Relaxed structures from a DFT study of interstitial Ti in PbSe (Fm-3m)

They can include metastable forms and reference structures, such as a clean host or a free molecule. Learned potentials proposed many of the starting structures, and made any amorphous part.

A periodic cell (Pb27Se27Ti, charge +4), relaxed in r2SCAN+rVV10:
55
Lattice="9.2109 0 -9.2109 0 9.2109 -9.2109 9.2109 9.2109 0" pbc="T T T"
Se 9.194 9.204 -15.344
Se 12.383 12.467 -15.257
Se 15.235 15.227 -15.238
Ti 13.817 13.808 -13.815
Se 15.254 12.469 -12.373
Se 12.401 15.23 -12.394
Se 9.29 6.122 -12.3
Se 12.301 9.118 -12.299
Pb 9.226 9.207 -12.279
Se 6.151 9.322 -12.272
Se 9.172 12.299 -12.285
Pb 6.418 6.435 -12.012
Pb 12.031 11.991 -12.035
Se 12.301 6.117 -9.282
Pb 6.164 3.047 -9.153
Se 9.21 3.073 -9.212
Pb 3.06 6.15 -9.189
Pb 9.212 6.146 -9.21
Pb 0.001 9.21 -9.21
Se 3.079 9.203 -9.231
Pb 6.143 9.205 -9.198
Se 9.21 9.19 -9.213
Pb 12.279 9.203 -9.225
Se 15.343 9.206 -9.193
Se 6.137 12.298 -9.25
Pb 9.211 12.273 -9.212
Se 12.284 12.292 -9.175
Se 9.212 15.326 -9.211
Se 6.123 6.119 -9.138
Pb 12.011 6.429 -6.408
Pb 6.389 11.988 -6.39
Pb 9.144 3.042 -6.166
Pb 0.025 6.151 -6.152
Se 3.037 6.194 -6.171
Pb 3.047 9.168 -6.165
Se 12.27 9.314 -6.153
Pb 6.138 0.002 -6.135
Se 6.138 3.024 -6.14
Pb 3.064 3.087 -6.147
Pb 6.13 6.113 -6.131
Se 9.137 6.119 -6.122
Se 6.124 9.115 -6.123
Pb 9.197 9.202 -6.145
Se 9.249 12.293 -6.139
Pb 3.075 0.005 -3.073
Se 3.07 3.026 -3.075
Pb 6.144 3.094 -3.066
Pb 3.083 6.114 -3.08
Pb 9.188 6.155 -3.058
Se 9.229 9.209 -3.08
Pb 0.056 3.048 -3.049
Se 6.176 6.202 -3.04
Pb 6.164 9.177 -3.049
Pb 3.043 3.043 -0.065
Pb 6.151 6.153 -0.025

A periodic cell (Pb27Se27Ti, charge +2), relaxed in r2SCAN+rVV10 with forces of up to 0.20 eV/Å left:
55
Lattice="9.2109 0 -9.2109 0 9.2109 -9.2109 9.2109 9.2109 0" pbc="T T T"
Pb 15.377 15.338 -18.379
Se 9.213 9.194 -15.368
Pb 15.348 18.365 -15.35
Se 12.379 12.433 -15.277
Se 15.238 15.177 -15.226
Ti 13.668 13.862 -13.697
Se 15.268 12.439 -12.396
Se 9.294 6.131 -12.31
Se 12.318 9.144 -12.312
Pb 9.217 9.209 -12.3
Se 6.153 9.321 -12.296
Se 9.164 12.293 -12.304
Se 12.338 15.363 -12.325
Pb 6.404 6.428 -12.011
Pb 12.008 11.988 -12.012
Se 12.312 6.128 -9.284
Se 6.134 12.25 -9.278
Pb 6.178 3.035 -9.174
Se 9.217 3.083 -9.23
Pb 3.066 6.138 -9.172
Pb 9.21 6.157 -9.213
Se 3.086 9.216 -9.232
Pb 6.141 9.195 -9.197
Se 9.215 9.228 -9.219
Pb 12.294 9.209 -9.226
Se 15.364 9.21 -9.216
Pb 9.22 12.29 -9.211
Se 12.296 12.287 -9.174
Se 9.234 15.347 -9.236
Pb 9.224 18.41 -9.23
Se 6.133 6.11 -9.118
Pb 12.008 6.425 -6.405
Pb 6.4 12.073 -6.362
Se 6.182 2.951 -6.178
Pb 9.18 3.025 -6.172
Se 3.001 6.192 -6.177
Se 6.149 9.122 -6.153
Pb 3.049 9.169 -6.168
Se 12.296 9.31 -6.166
Se 9.306 12.234 -6.155
Pb 9.167 15.332 -6.168
Pb 3.102 3.103 -6.132
Pb 6.109 6.101 -6.1
Se 9.126 6.1 -6.134
Pb 9.195 9.189 -6.147
Pb 3.067 0.047 -3.08
Se 3.063 3.043 -3.07
Pb 0.011 3.058 -3.05
Pb 6.147 3.102 -3.076
Pb 3.087 6.131 -3.083
Pb 9.17 6.139 -3.076
Pb 6.165 9.184 -3.057
Se 9.234 9.216 -3.092
Se 6.18 6.205 -2.994
Pb 3.055 3.054 -0.021

A periodic cell (Pb27Se27Ti, charge +2, atomic moments summing to 1.4 μB), relaxed in r2SCAN+rVV10:
55
Lattice="9.2109 0 -9.2109 0 9.2109 -9.2109 9.2109 9.2109 0" pbc="T T T"
Pb 12.264 12.264 -18.419
Se 9.209 9.194 -15.355
Pb 12.262 9.241 -15.376
Pb 15.344 18.383 -15.352
Se 12.357 12.385 -15.292
Se 15.318 15.237 -15.325
Ti 13.731 14.019 -13.681
Se 15.315 12.371 -12.368
Se 9.275 6.131 -12.307
Se 12.289 9.129 -12.293
Pb 9.211 9.215 -12.293
Pb 15.373 9.24 -12.275
Se 6.149 9.28 -12.282
Se 9.186 12.277 -12.288
Se 12.271 15.4 -12.26
Pb 12.082 12.005 -12.092
Pb 6.418 6.371 -11.997
Se 12.306 6.133 -9.278
Se 6.142 12.254 -9.277
Pb 6.163 3.035 -9.191
Se 9.215 3.073 -9.219
Pb 9.214 6.143 -9.211
Pb 3.068 6.151 -9.155
Pb 0.014 9.212 -9.219
Se 3.081 9.204 -9.22
Pb 6.134 9.209 -9.197
Se 9.212 9.195 -9.217
Pb 12.292 9.217 -9.213
Se 15.364 9.195 -9.218
Pb 9.221 12.268 -9.211
Se 12.287 12.277 -9.193
Pb 6.168 15.343 -9.217
Se 9.224 15.332 -9.227
Se 6.132 6.121 -9.145
Pb 12.007 6.335 -6.417
Pb 6.337 12.076 -6.334
Se 6.164 2.981 -6.168
Pb 9.19 3.034 -6.161
Se 12.28 9.267 -6.155
Pb 9.209 15.341 -6.154
Pb 3.092 3.093 -6.134
Pb 6.113 6.084 -6.114
Se 9.143 6.117 -6.143
Se 3.053 6.188 -6.147
Se 6.14 9.115 -6.146
Pb 9.197 9.201 -6.144
Se 9.278 12.25 -6.147
Pb 3.06 0.045 -3.07
Se 3.072 3.046 -3.072
Pb 0.011 3.058 -3.052
Pb 6.134 3.103 -3.091
Pb 3.091 6.096 -3.096
Pb 9.16 6.148 -3.077
Se 6.137 6.188 -3.054
Se 9.216 9.207 -3.08

A periodic cell (Pb27Se27Ti, charge +3, atomic moments summing to 0.8 μB), relaxed in r2SCAN+rVV10 with forces of up to 0.25 eV/Å left:
55
Lattice="9.2109 0 -9.2109 0 9.2109 -9.2109 9.2109 9.2109 0" pbc="T T T"
Se 9.203 9.2 -15.351
Pb 12.253 9.228 -15.38
Se 12.324 12.442 -15.3
Se 15.286 15.269 -15.279
Pb 15.348 18.402 -15.347
Ti 13.832 13.828 -13.806
Se 12.352 15.267 -12.352
Se 9.276 6.123 -12.287
Se 12.279 9.145 -12.282
Pb 9.22 9.19 -12.284
Pb 15.381 9.221 -12.259
Se 6.149 9.324 -12.272
Se 9.182 12.264 -12.282
Se 15.313 12.431 -12.323
Pb 9.22 15.35 -12.264
Pb 12.286 18.399 -12.285
Pb 6.383 6.419 -12.041
Pb 12.04 12.008 -12.044
Se 12.28 6.123 -9.271
Pb 6.164 3.045 -9.19
Se 9.204 3.07 -9.213
Pb 9.211 6.137 -9.212
Se 3.072 9.2 -9.22
Pb 6.138 9.189 -9.204
Se 9.206 9.202 -9.214
Pb 12.277 9.194 -9.226
Se 15.35 9.205 -9.202
Se 6.143 12.266 -9.239
Pb 9.218 12.272 -9.213
Se 12.281 12.266 -9.186
Se 9.207 15.345 -9.212
Pb 6.157 15.352 -9.208
Pb 12.268 15.351 -9.219
Pb 9.214 18.407 -9.211
Se 6.136 6.122 -9.147
Pb 12.038 6.404 -6.38
Pb 6.377 12.003 -6.378
Pb 9.201 3.04 -6.169
Se 3.019 6.226 -6.191
Se 12.27 9.318 -6.152
Pb 9.204 15.351 -6.155
Se 6.151 3.025 -6.15
Pb 3.082 3.098 -6.134
Pb 6.119 6.125 -6.12
Se 9.15 6.123 -6.143
Se 6.139 9.143 -6.146
Pb 9.193 9.192 -6.145
Se 9.24 12.264 -6.146
Se 3.064 3.023 -3.062
Pb 6.131 3.096 -3.086
Pb 3.089 6.124 -3.091
Se 9.222 9.204 -3.074
Pb 0.019 3.043 -3.043
Se 6.194 6.221 -3.018
Pb 3.039 3.041 -0.009

A periodic cell (Pb27Se27Ti, charge +3, atomic moments summing to 0.8 μB), relaxed in r2SCAN+rVV10:
55
Lattice="9.2109 0 -9.2109 0 9.2109 -9.2109 9.2109 9.2109 0" pbc="T T T"
Pb 15.397 15.379 -18.384
Pb 18.396 15.367 -15.372
Pb 6.136 9.203 -15.325
Se 9.22 9.207 -15.339
Pb 12.287 9.2 -15.33
Pb 9.196 12.268 -15.34
Se 12.265 12.271 -15.276
Pb 12.302 15.343 -15.288
Se 15.356 15.338 -15.321
Pb 9.185 9.183 -12.289
Se 12.274 9.264 -12.251
Se 9.202 12.184 -12.294
Pb 6.168 12.251 -12.273
Pb 9.206 15.298 -12.268
Se 12.284 15.347 -12.251
Pb 15.345 15.333 -12.287
Pb 12.292 18.388 -12.27
Se 9.274 5.949 -12.196
Se 6.129 9.194 -12.24
Pb 12.255 12.287 -12.232
Se 15.292 12.264 -12.244
Ti 10.906 4.611 -10.767
Se 9.286 3.233 -9.263
Pb 9.206 0.029 -9.196
Pb 6.154 3.066 -9.167
Se 12.241 6.004 -9.215
Se 6.077 6.148 -9.181
Se 3.076 9.097 -9.173
Pb 6.156 9.217 -9.184
Pb 12.303 9.212 -9.159
Se 15.359 9.224 -9.185
Se 9.221 9.304 -9.202
Se 12.304 12.214 -9.177
Se 6.178 12.298 -9.197
Pb 9.216 12.306 -9.213
Pb 12.26 15.303 -9.204
Se 9.201 15.422 -9.177
Pb 8.96 6.365 -8.985
Pb 3.302 11.968 -8.919
Se 9.217 12.283 -6.173
Se 6.132 3.075 -6.112
Se 3.076 6.121 -6.137
Pb 6.147 6.138 -6.118
Se 9.226 6.125 -6.077
Se 6.142 9.207 -6.113
Pb 9.2 9.204 -6.137
Se 12.268 9.194 -6.1
Pb 6.153 12.261 -6.124
Pb 12.297 12.255 -6.139
Pb 3.305 6.427 -3.3
Pb 8.957 12.005 -3.279
Se 9.212 9.084 -3.054
Pb 6.156 9.19 -3.054
Se 3.034 3.087 -3.009
Se 6.159 6.116 -3.04

A periodic cell (Pb64Se64Ti, charge +4), relaxed in r2SCAN+rVV10:
129
Lattice="-12.2813 0 12.2813 0 12.2813 12.2813 -12.2813 12.2813 0" pbc="T T T"
Pb 0 0.003 0
Pb -3.065 3.069 0.006
Pb -6.14 6.143 0.082
Pb -9.207 9.21 0.073
Se -9.219 9.22 3.047
Pb -3.07 0.003 3.07
Se -3.072 3.071 3.072
Pb -0.006 3.069 3.065
Pb -9.224 6.136 3.118
Se -6.136 6.139 3.056
Pb -6.135 9.222 3.123
Se -12.284 12.283 3.068
Pb -6.148 0.08 6.148
Pb -9.223 3.122 6.128
Se -6.14 3.059 6.14
Pb -12.234 6.136 6.128
Pb -6.133 6.132 6.133
Se -3.055 6.139 6.136
Pb -0.082 6.143 6.14
Pb -15.279 9.211 6.144
Se -12.305 9.22 6.133
Pb -9.228 9.223 6.124
Pb -3.124 9.221 6.135
Pb -6.137 12.233 6.136
Se -15.373 12.267 6.149
Pb -12.303 12.298 6.118
Se -9.217 12.304 6.134
Pb -15.338 15.337 6.123
Pb -9.213 15.279 6.139
Se -12.266 15.372 6.144
Se -9.186 6.168 6.166
Se -6.171 9.19 6.17
Pb -9.203 0.08 9.203
Se -9.212 3.059 9.212
Pb -6.128 3.122 9.223
Pb -15.27 6.143 9.212
Se -12.296 6.139 9.215
Pb -9.217 6.133 9.218
Pb -3.118 6.136 9.223
Se -6.166 6.168 9.186
Se -15.268 9.225 9.227
Pb -12.227 9.222 9.216
Se -9.181 9.191 9.181
Pb -6.125 9.223 9.228
Se -3.047 9.221 9.218
Pb -0.073 9.21 9.207
Pb -9.216 12.233 9.216
Pb -15.292 12.341 9.216
Se -12.265 12.271 9.204
Se -6.133 12.303 9.217
Se -18.408 12.364 9.225
Pb -12.335 15.297 9.211
Se -9.22 15.277 9.22
Pb -6.139 15.278 9.213
Se -15.362 15.367 9.207
Se -12.357 18.413 9.22
Pb -18.127 9.506 9.505
Pb -9.499 18.13 9.499
Pb -6.128 6.136 12.234
Pb -9.217 9.222 12.228
Se -12.28 3.071 12.28
Pb -12.297 6.123 12.297
Se -9.215 6.139 12.296
Se -15.371 6.15 12.262
Pb -15.29 9.218 12.342
Se -12.265 9.208 12.265
Se -6.133 9.22 12.304
Se -21.484 12.267 12.26
Pb -18.416 12.34 12.34
Se -15.352 12.282 12.281
Pb -12.293 12.297 12.293
Se -9.204 12.271 12.265
Pb -6.118 12.299 12.303
Se -3.068 12.283 12.283
Pb -21.509 15.337 12.295
Pb -15.337 15.343 12.296
Pb -9.211 15.296 12.335
Se -18.426 15.367 12.271
Se -12.278 15.355 12.278
Se -6.145 15.372 12.266
Se -15.362 18.43 12.27
Pb -12.335 18.422 12.335
Pb -15.333 21.512 12.3
Se -12.264 21.489 12.263
Se -18.406 9.225 12.364
Se -9.22 18.413 12.357
Pb -15.336 6.123 15.336
Pb -9.212 6.143 15.271
Pb -12.342 9.218 15.29
Se -9.227 9.225 15.269
Pb -6.145 9.211 15.279
Pb -21.515 12.298 15.33
Pb -15.339 12.298 15.338
Pb -9.217 12.341 15.291
Pb -18.422 15.297 15.298
Pb -12.297 15.343 15.336
Pb -6.124 15.336 15.337
Se -18.412 18.413 15.275
Pb -15.298 18.423 15.297
Pb -12.3 21.512 15.333
Se -12.262 6.15 15.371
Se -15.368 9.208 15.367
Se -18.429 12.271 15.367
Se -12.281 12.282 15.352
Se -6.149 12.266 15.373
Se -21.488 15.372 15.366
Se -15.355 15.356 15.355
Se -9.207 15.367 15.362
Se -12.27 18.43 15.362
Se -15.369 21.489 15.369
Pb -9.505 9.506 18.128
Pb -18.133 18.131 18.133
Se -12.364 9.225 18.406
Se -15.368 12.271 18.429
Pb -12.341 12.34 18.416
Se -9.225 12.364 18.408
Se -18.412 15.277 18.413
Pb -15.298 15.297 18.421
Se -12.271 15.367 18.426
Se -15.275 18.413 18.413
Se -21.373 18.554 18.541
Se -18.547 21.374 18.546
Ti -19.956 19.958 19.958
Se -18.54 18.553 21.374
Se -21.367 21.375 21.367
Pb -15.33 12.299 21.514
Se -12.26 12.267 21.484
Pb -12.295 15.336 21.509
Se -15.366 15.372 21.488

A periodic cell (Pb64Se64Ti, charge +2, atomic moments summing to 1.6 μB), relaxed in r2SCAN+rVV10:
129
Lattice="-12.2813 0 12.2813 0 12.2813 12.2813 -12.2813 12.2813 0" pbc="T T T"
Pb -3.075 0.003 3.075
Pb -6.13 3.07 3.076
Se -3.07 3.073 3.071
Pb -9.209 6.15 3.115
Se -6.137 6.142 3.07
Pb -3.066 6.132 3.072
Pb -12.285 9.228 3.069
Se -9.216 9.218 3.077
Pb -6.147 9.212 3.121
Se -12.284 12.287 3.071
Pb -9.227 12.288 3.068
Pb -9.212 3.118 6.146
Se -6.14 3.074 6.141
Pb -3.069 3.073 6.131
Se -9.199 6.148 6.149
Pb -6.121 6.122 6.121
Se -3.062 6.147 6.14
Pb -12.243 6.153 6.145
Se -12.283 9.218 6.141
Pb -9.239 9.239 6.115
Se -6.149 9.21 6.143
Pb -3.123 9.214 6.15
Pb -6.15 12.243 6.148
Se -15.365 12.278 6.147
Pb -12.288 12.29 6.131
Se -9.214 12.288 6.143
Se -12.271 15.367 6.146
Pb -12.288 3.073 9.227
Se -9.215 3.082 9.217
Pb -6.143 3.121 9.212
Pb -15.361 6.15 9.213
Se -12.282 6.145 9.216
Pb -9.233 6.121 9.236
Se -6.148 6.145 9.198
Pb -3.115 6.152 9.211
Se -15.324 9.239 9.235
Pb -12.228 9.216 9.211
Se -9.216 9.212 9.217
Pb -6.117 9.24 9.241
Se -3.081 9.219 9.216
Pb -9.208 12.234 9.211
Pb -21.492 12.282 9.215
Se -18.399 12.312 9.234
Pb -15.301 12.341 9.215
Se -12.271 12.277 9.21
Se -6.142 12.283 9.216
Pb -3.068 12.293 9.229
Pb -12.334 15.31 9.213
Se -9.238 15.316 9.236
Se -15.367 15.368 9.209
Se -12.317 18.407 9.229
Pb -18.182 9.443 9.443
Pb -9.436 18.189 9.432
Pb -6.144 6.152 12.237
Pb -9.206 9.213 12.243
Pb -12.278 0.003 12.282
Pb -15.352 3.077 12.283
Se -12.283 3.072 12.285
Pb -9.224 3.07 12.288
Se -15.362 6.148 12.27
Pb -12.285 6.133 12.292
Se -9.211 6.143 12.287
Pb -21.486 9.214 12.271
Se -18.399 9.235 12.31
Pb -15.3 9.214 12.336
Se -12.271 9.212 12.275
Se -6.139 9.214 12.28
Pb -3.066 9.228 12.289
Se -21.489 12.277 12.276
Pb -18.423 12.334 12.332
Se -15.351 12.286 12.285
Pb -12.287 12.294 12.29
Se -9.207 12.276 12.277
Pb -6.127 12.288 12.295
Se -3.068 12.286 12.285
Pb -9.211 15.311 12.333
Se -18.428 15.365 12.27
Pb -15.346 15.354 12.29
Se -12.283 15.354 12.284
Se -6.144 15.363 12.271
Se -15.361 18.432 12.27
Pb -12.324 18.429 12.329
Se -9.228 18.407 12.315
Se -12.274 21.495 12.277
Pb -12.333 9.214 15.31
Se -9.237 9.234 15.327
Pb -9.212 12.333 15.314
Pb -18.423 15.307 15.308
Pb -12.289 15.353 15.348
Se -18.404 18.406 15.311
Pb -15.305 18.427 15.31
Pb -12.282 3.077 15.354
Se -12.269 6.148 15.367
Pb -9.216 6.15 15.366
Se -15.366 9.212 15.366
Pb -6.148 9.217 15.361
Se -18.428 12.273 15.364
Pb -15.349 12.294 15.35
Se -12.284 12.286 15.354
Se -6.145 12.275 15.366
Se -21.49 15.367 15.367
Se -15.351 15.355 15.352
Se -9.208 15.365 15.367
Se -12.269 18.431 15.364
Se -15.363 21.493 15.363
Pb -9.448 9.439 18.2
Pb -18.206 18.202 18.194
Se -12.32 9.236 18.404
Se -15.364 12.278 18.429
Pb -12.33 12.335 18.427
Se -9.233 12.316 18.407
Se -18.408 15.321 18.403
Pb -15.312 15.317 18.426
Pb -21.493 15.364 18.425
Se -12.273 15.368 18.429
Pb -24.557 18.428 18.426
Se -15.312 18.411 18.404
Se -18.437 21.466 18.43
Pb -15.359 21.495 18.423
Pb -18.429 24.556 18.43
Se -21.46 18.454 18.457
Ti -19.955 19.993 19.993
Pb -12.276 9.219 21.495
Se -12.273 12.278 21.493
Pb -18.428 15.366 21.495
Se -15.366 15.369 21.492
Se -18.443 18.438 21.469
Se -21.49 21.499 21.485
Pb -18.422 18.427 24.555

A periodic cell (Pb64Se64Ti, charge +3, atomic moments summing to 0.8 μB), relaxed in r2SCAN+rVV10:
129
Lattice="-12.2813 0 12.2813 0 12.2813 12.2813 -12.2813 12.2813 0" pbc="T T T"
Pb -6.144 6.144 0.028
Pb -9.203 9.216 0.022
Pb -3.073 0.001 3.073
Se -3.071 3.073 3.072
Pb -9.214 6.148 3.117
Se -6.137 6.143 3.057
Se -9.215 9.223 3.05
Pb -6.141 9.217 3.12
Se -12.283 12.287 3.068
Pb -9.217 3.125 6.134
Se -6.14 3.068 6.14
Pb -3.061 3.066 6.127
Pb -12.238 6.146 6.135
Pb -6.127 6.133 6.124
Se -3.062 6.144 6.139
Se -12.295 9.223 6.136
Pb -9.23 9.235 6.117
Pb -3.117 9.218 6.141
Pb -6.141 12.243 6.141
Se -15.371 12.273 6.149
Pb -12.295 12.296 6.124
Se -9.216 12.306 6.136
Pb -9.214 15.325 6.144
Se -12.266 15.374 6.146
Pb -6.145 0.042 6.152
Pb -0.027 6.145 6.153
Se -9.196 6.165 6.16
Pb -15.328 9.216 6.156
Se -6.158 9.207 6.163
Pb -9.205 0.046 9.201
Pb -12.29 3.066 9.226
Se -9.212 3.069 9.213
Pb -6.133 3.126 9.218
Pb -15.318 6.144 9.202
Se -12.284 6.143 9.216
Pb -9.221 6.134 9.23
Pb -3.113 6.145 9.218
Se -6.152 6.165 9.193
Se -15.29 9.233 9.233
Pb -12.231 9.219 9.212
Se -9.192 9.208 9.19
Pb -6.121 9.234 9.237
Se -3.056 9.223 9.217
Pb -0.026 9.216 9.199
Pb -9.211 12.241 9.212
Se -18.405 12.345 9.229
Pb -15.298 12.336 9.216
Se -12.266 12.276 9.206
Se -6.134 12.303 9.218
Pb -12.327 15.308 9.213
Se -9.222 15.308 9.225
Pb -6.137 15.322 9.211
Se -15.361 15.37 9.207
Se -12.333 18.413 9.231
Pb -18.154 9.474 9.471
Pb -9.471 18.172 9.469
Pb -6.137 6.149 12.237
Pb -9.209 9.216 12.234
Pb -12.278 0 12.28
Pb -15.351 3.076 12.284
Se -12.28 3.072 12.281
Pb -12.29 6.129 12.296
Se -9.213 6.143 12.296
Se -15.37 6.151 12.263
Se -18.404 9.229 12.343
Pb -15.297 9.214 12.335
Se -12.267 9.211 12.267
Se -6.135 9.222 12.303
Se -21.486 12.273 12.262
Pb -18.421 12.337 12.335
Se -15.352 12.285 12.282
Pb -12.291 12.295 12.292
Se -9.205 12.276 12.267
Pb -6.122 12.298 12.303
Se -3.068 12.286 12.284
Pb -21.506 15.346 12.296
Pb -15.34 15.346 12.293
Pb -9.209 15.306 12.33
Se -18.426 15.369 12.271
Se -12.279 15.356 12.28
Se -6.144 15.374 12.265
Se -15.361 18.431 12.27
Pb -12.329 18.425 12.332
Se -9.223 18.415 12.338
Pb -15.339 21.51 12.298
Se -12.264 21.492 12.264
Pb -15.34 6.128 15.341
Pb -9.207 6.145 15.329
Pb -12.334 9.214 15.3
Se -9.229 9.23 15.287
Pb -6.149 9.217 15.334
Pb -21.511 12.298 15.334
Pb -15.342 12.295 15.342
Pb -9.212 12.336 15.299
Pb -18.424 15.306 15.306
Pb -12.293 15.346 15.341
Pb -6.126 15.345 15.34
Se -18.407 18.415 15.292
Pb -15.301 18.425 15.304
Pb -12.293 21.51 15.338
Pb -12.283 3.077 15.351
Se -12.261 6.151 15.372
Se -15.365 9.211 15.367
Se -18.427 12.276 15.367
Se -12.281 12.285 15.352
Se -6.147 12.272 15.375
Se -21.488 15.373 15.369
Se -15.354 15.356 15.354
Se -9.207 15.369 15.364
Se -12.269 18.431 15.365
Se -15.368 21.491 15.37
Pb -9.469 9.469 18.16
Pb -18.166 18.177 18.164
Se -12.339 9.233 18.402
Se -15.365 12.276 18.428
Pb -12.333 12.335 18.417
Se -9.227 12.346 18.406
Se -18.411 15.307 18.411
Pb -15.306 15.309 18.421
Se -12.27 15.37 18.427
Se -15.298 18.414 18.405
Se -21.41 18.494 18.499
Se -18.507 21.442 18.506
Ti -19.956 19.961 19.972
Se -18.494 18.489 21.418
Se -21.411 21.446 21.409
Pb -15.336 12.296 21.511
Se -12.26 12.273 21.485
Se -15.366 15.374 21.488

A periodic cell (Pb64Se64Ti, charge +3, atomic moments summing to 0.8 μB), relaxed in r2SCAN+rVV10:
129
Lattice="-12.2813 0 12.2813 0 12.2813 12.2813 -12.2813 12.2813 0" pbc="T T T"
Se -2.974 3.147 2.959
Se -6.216 6.156 3.091
Se -9.219 9.201 3.064
Se -12.266 12.226 3.084
Pb -3.336 6.377 3.3
Pb -12.027 15.08 3.36
Pb -6.139 0.004 6.136
Se -6.12 3.078 6.117
Se -9.228 6.134 6.124
Se -12.285 9.196 6.127
Pb -9.198 9.219 6.148
Se -6.139 9.213 6.135
Se -15.345 12.299 6.12
Se -9.21 12.281 6.14
Pb -6.145 12.275 6.145
Pb -9.19 3.055 6.152
Pb -6.188 6.144 6.189
Se -3.09 6.152 6.195
Pb -12.278 12.224 6.194
Se -12.264 15.334 6.21
Pb -15.34 15.356 6.151
Pb -12.293 18.426 6.193
Pb -9.21 -0.001 9.21
Se -9.233 3.073 9.229
Pb -6.154 3.053 9.191
Pb -9.154 6.139 9.156
Se -6.123 6.133 9.225
Se -12.255 6.154 9.152
Se -15.348 9.193 9.217
Se -9.211 9.21 9.21
Pb -6.148 9.218 9.196
Se -3.065 9.197 9.214
Pb -12.28 9.265 9.156
Pb -3.075 12.234 9.159
Se -18.424 12.28 9.206
Pb -15.372 12.273 9.192
Se -12.288 12.291 9.222
Pb -9.201 12.271 9.202
Se -6.141 12.28 9.207
Se -15.354 15.346 9.178
Se -9.225 15.356 9.221
Pb -15.352 18.419 9.243
Se -12.274 18.421 9.207
Pb -12.279 15.347 9.269
Pb -12.031 6.41 11.998
Pb -3.343 15.114 12.037
Se -12.351 3.1 12.332
Se -9.168 6.152 12.259
Pb -21.478 9.213 12.267
Se -18.407 9.192 12.281
Pb -15.349 9.242 12.273
Se -6.129 9.197 12.281
Se -12.265 9.257 12.264
Pb -9.157 9.261 12.279
Pb -6.186 12.229 12.275
Se -3.079 12.226 12.266
Se -21.506 12.291 12.285
Pb -18.429 12.268 12.259
Se -15.353 12.261 12.272
Pb -12.277 12.331 12.276
Se -9.221 12.289 12.287
Pb -21.455 15.348 12.292
Se -18.439 15.347 12.274
Pb -15.381 15.331 12.252
Pb -9.26 15.35 12.279
Se -6.22 15.336 12.263
Se -12.314 15.359 12.307
Pb -18.379 18.421 12.28
Se -15.341 18.4 12.297
Pb -12.263 18.431 12.269
Se -9.196 18.42 12.276
Pb -6.161 18.419 12.294
Pb -15.357 21.448 12.27
Se -12.278 21.485 12.277
Pb -12.282 24.494 12.28
Se -15.268 6.057 12.383
Ti -13.695 4.602 13.801
Se -12.358 6.09 15.3
Se -9.221 9.197 15.347
Pb -18.463 9.264 15.35
Se -18.41 12.294 15.341
Pb -15.354 12.324 15.347
Se -6.122 12.3 15.342
Se -15.325 15.372 15.317
Pb -6.154 15.357 15.335
Pb -21.452 18.426 15.344
Se -12.307 18.405 15.338
Pb -9.252 18.422 15.347
Se -15.349 21.508 15.346
Pb -15.344 24.533 15.342
Pb -6.142 9.226 15.362
Se -15.357 9.265 15.354
Pb -12.278 9.268 15.351
Pb -21.437 12.233 15.352
Se -12.276 12.274 15.354
Pb -9.191 12.278 15.368
Se -21.436 15.34 15.366
Pb -12.254 15.334 15.377
Pb -18.371 15.353 15.353
Se -9.186 15.351 15.351
Se -18.437 18.429 15.356
Pb -15.371 18.441 15.364
Pb -12.273 21.441 15.356
Se -12.284 9.193 18.404
Se -15.344 12.293 18.406
Pb -12.264 12.272 18.431
Se -9.21 12.281 18.422
Se -12.278 15.347 18.43
Se -18.41 15.36 18.406
Pb -15.357 15.353 18.372
Se -21.512 18.418 18.404
Pb -18.431 18.443 18.432
Se -15.357 18.428 18.439
Pb -12.284 18.422 18.372
Pb -21.486 21.492 18.424
Se -18.421 21.495 18.418
Pb -15.367 21.505 18.42
Pb -15.354 9.258 18.458
Pb -21.438 15.354 18.473
Se -15.367 15.339 21.424
Pb -12.296 15.343 21.444
Pb -18.469 15.352 21.44
Pb -12.269 9.215 21.482
Se -12.287 12.293 21.508
Pb -21.478 18.437 21.485
Se -18.402 18.417 21.51
Pb -15.343 18.422 21.464
Se -21.494 21.491 21.492
Pb -18.425 21.489 21.485

A periodic cell (Pb27Se27Ti, charge +4), relaxed in HSE06:
55
Lattice="9.2109 0 -9.2109 0 9.2109 -9.2109 9.2109 9.2109 0" pbc="T T T"
Se 9.195 9.205 -15.344
Se 12.401 12.48 -15.237
Se 15.22 15.216 -15.222
Ti 13.818 13.814 -13.815
Se 15.237 12.481 -12.391
Se 12.415 15.217 -12.409
Se 9.293 6.124 -12.298
Se 12.297 9.115 -12.296
Pb 9.222 9.204 -12.277
Se 6.151 9.326 -12.271
Pb 6.147 12.291 -12.276
Se 9.165 12.293 -12.282
Pb 6.431 6.447 -11.995
Pb 12.015 11.976 -12.02
Se 12.3 6.121 -9.288
Se 6.139 12.291 -9.256
Se 9.21 3.068 -9.212
Pb 9.212 6.143 -9.211
Pb 3.053 6.153 -9.176
Pb 0.002 9.21 -9.21
Se 3.079 9.203 -9.229
Pb 6.144 9.203 -9.201
Se 9.21 9.19 -9.213
Pb 12.278 9.202 -9.223
Se 15.343 9.207 -9.195
Pb 9.21 12.271 -9.213
Se 12.281 12.287 -9.167
Se 9.212 15.328 -9.211
Pb 6.165 3.043 -9.147
Se 6.125 6.122 -9.133
Pb 11.995 6.441 -6.426
Pb 6.404 11.975 -6.405
Pb 9.14 3.038 -6.167
Pb 0.036 6.155 -6.159
Se 3.029 6.201 -6.18
Pb 3.043 9.16 -6.168
Se 12.269 9.32 -6.154
Pb 6.142 0.019 -6.141
Se 6.15 3.021 -6.15
Pb 6.136 6.125 -6.137
Se 9.133 6.122 -6.124
Se 6.126 9.114 -6.127
Pb 9.199 9.201 -6.145
Se 9.257 12.287 -6.142
Pb 12.272 12.286 -6.15
Pb 3.071 0.02 -3.069
Se 3.061 3.022 -3.064
Pb 3.075 6.126 -3.075
Pb 9.176 6.158 -3.051
Se 9.227 9.209 -3.08
Pb 0.064 3.044 -3.048
Se 6.184 6.208 -3.031
Pb 6.168 9.169 -3.046
Pb 3.042 3.039 -0.07
Pb 6.16 6.157 -0.036
